rVV10 gives Y2ZrN2 in R-3m, rhombohedral a cell volume per atom of 17.3 Å3/atom.
rVV10 predicts that BiSBr in P2_1/m, monoclinic ((100) plane strained biaxially by +1.6%) has a cell volume per atom of 30.9 Å3/atom. In the lab, unstrained BiSBr (Pnma) shows a volume of 26.00 Å³/atom (diffraction).
LDA predicts that Zn3PI3 in Pm, monoclinic (uniaxial strain ∥ [100]: -3.6%) has a cell volume per atom of 27.5 Å3/atom.
PET-MAD-S 1.6 (machine-learned potential) gives NaInZrF6 in P312 a cell volume per atom of 18.6 Å3/atom.
BEEF-vdW gives BaMnAs in P4/nmm, tetragonal a cell volume per atom of 27.3 Å3/atom.
PBEsol gives ScHfTi2P2 in I4mm, tetragonal a cell volume per atom of 15.8 Å3/atom.
r2SCAN gives CaRhPtO6 in P312, trigonal a cell volume per atom of 12.8 Å3/atom.
HSE06 predicts that HfNb in Fd-3m, cubic has a cell volume per atom of 20.1 Å3/atom.